crystal; symmetry; system; functional; calculated energy band gap [eV]; experiment
F4 I1 K1 O1; P2₁/m; -; G0W0 with spin-orbit coupling; 8.85; -
As1 Cl1 Cu1; R-3m; -; HSE06; 0.81; -
lithium thiogallate; I-42d; -; HSE06; 4.26; LiGaS2 (Pna21): band gap 4.15 eV
olivine NaMnPO4; Pnma; -; HSE06; 4.86; band gap 5.18 eV (powder, UV-vis absorption)
BaCaIrH5; P4/nmm; -; G0W0 with spin-orbit coupling; 1.27; -
Gd1 Ni4 Sn1; F-43m; -; r²SCAN; 0.00; -
Ni2 Si2 Ti1 V1; Pmn2₁; -; r²SCAN; 0.00; -
Na1 Rh1 Se2; P-3m1; -; PBEsol; 0.53; -
Tl2SbF5; Cmcm; -; HSE06; 4.52; -
Ti2V3Si; P63/mmc; no spin; r²SCAN; 0.00; -
Au1 Ga1 Po4 Zn2; I-4; -; r2SCAN+rVV10; 0.00; -
Ca1 Ir1 O6 Sc1; P2₁; -; r2SCAN+rVV10; 0.00; -